Calculated properties

Calculations on Rh4Ga3Ge (R3) with optPBE-vdW (remark: doubtful: it includes the strain energy of another functional's geometry) yield an enthalpy of formation of -0.52 eV per atom.

Calculations on platinum silicide (Pt3Si) (No. 12) (biaxially strained by -3% in the (100) plane) with PET-OMat-S (machine-learned potential) yield a cell volume per atom of 14.9 Å^3/atom.

With DFT-r2SCAN, we obtain for copper indium tin oxide (CuInSn2O6) (No. 146) (-3% strain applied along the [0001] axis) a calculated bandgap of 0.00 eV.

With HLE16, we obtain for ordered In0.5Sc0.5N (No. 164) (in the unit cell of GaScN2) (remark: doubtful) a me* of 0.29 m₀.

With DFT-PBEsol, we obtain for the Au-In-Sn compound Au6In2Sn (No. 12) a N(E) within ~0.2 eV of EF of 0.314 states/eV per atom.

With DFT-HSE06, we obtain for the Co-In compound Co3In2 (No. 164) a N(E) within ~0.2 eV of EF of 0.302 states/eV per atom, a spin polarization near the Fermi level of -33.07 % and a maximum atom-resolved spin moment of 2.071 Bohr magnetons.

Calculations on the Ag-Cu-In compound Ag2CuIn2 (No. 12) ((010) in-plane biaxial strain of +3%, no out-of-plane cell relaxation) with OFR2 yield a N(E) within ~0.2 eV of EF of 0.320 states/eV per atom.

With r2SCAN+D3(BJ), we obtain for C10H6Se2 (P-1) (at 0.5 GPa) a directionally averaged hole effective mass (harmonic mean) of 1.904 m₀.

With BLYP, we obtain for yttrium scandium gallium oxide (Y5ScGa2O2) (No. 38) a N(E) within ~0.2 eV of EF of 0.758 states/eV per atom.

Calculations on the W-Mo compound W3Mo4 (No. 139) with MACE-MPA-0 (machine-learned potential) yield an arithmetic mean of the Voigt and Reuss shear moduli of 131.3 GPa, an aggregate Young's modulus Y (VRH) of 348.3 GPa, a stiffness matrix element C11 of 551.5 GPa, a stiffness matrix element C12 of 222.9 GPa, a stiffness matrix element C13 of 225.1 GPa and a stiffness matrix element C33 of 560.7 GPa.

With SevenNet-l3i5 (machine-learned potential), we obtain for ordered AuAsSe0.5S0.5 (No. 7) (remark: doubtful: it includes the strain energy of another functional's geometry) an enthalpy of formation of -0.03 eV per atom.

With evGW@r2SCAN, we obtain for Bi2LaO4I (No. 123) a calculated bandgap of 2.47 eV.

With DFT-r2SCAN, we obtain for the W-Ni compound WNi7 (No. 139) (in the unit cell of WPd7) a N(E) within ~0.2 eV of EF of 1.157 states/eV per atom, a spin polarization near the Fermi level of -49.95 % and a maximum atom-resolved spin moment of 0.998 Bohr magnetons.

Calculations on AlGa2N2Sb (No. 44) (in the unit cell of Ga2AlN2As) with DFT-HSE06 yield a N(E) within ~0.2 eV of EF of 0.156 states/eV per atom.

With HSE06+D3(BJ), we obtain for C10H5ClO3 (P-1) a me* of 6.55 m₀.

With DFT-PBEsol, we obtain for indium orthovanadate (InVO4) (No. 63) (remark: doubtful) a me* of 2.00 m₀.

Calculations on NaScAs2O7 (C2) (+2% biaxial strain in the (001) plane) with DFT-HSE06 yield a calculated bandgap of 5.67 eV.

Calculations on C4H4GaI3N2 (No. 2) with DFT (LDA) (remark: doubtful) yield a me* of 5.00 m₀.

Calculations on MnFeCo3Ni3 (P4mm) (+3.6% biaxial strain in the (001) plane) with DFT-PBEsol yield a unit cell dimension a of 3.611 Å, a c lattice constant of 6.674 Å, a density ρ of 8.849 g/cm3, a mean nearest-neighbor separation of 2.439 Å, a minimum first-shell distance around Mn of 2.469 Å and a maximum first-shell bond length around manganese of 2.553 Å.

With DFT-PBEsol, we obtain for SnGe2SeTe2 (No. 139) a bulk modulus of 55 GPa.

With MACE-MPA-0 (machine-learned potential), we obtain for lead mercury zinc selenide (PbHgZn2Se4) (No. 156) a cell volume per atom of 29.0 Å^3/atom.

Calculations on zirconium ruthenium silicide (Zr3Ru2Si4) (No. 12) with r2SCAN-L yield a N(E) within ~0.2 eV of EF of 0.491 states/eV per atom.

With DFT-PBEsol, we obtain for the Sr-Ca-La-Ni compound Sr2CaLaNi8 (No. 160) (under 8 GPa pressure) a N(E) within ~0.4 eV of EF of 0.679 states/eV per atom.

With AM05, we obtain for D03 SnCu3 (under 4 GPa pressure) a cell volume per atom of 13.5 Å^3/atom. Experimentally, SnCu3 (Cmcm) at ambient pressure has a volume of 14.29 Å³/atom (293 K, diffraction).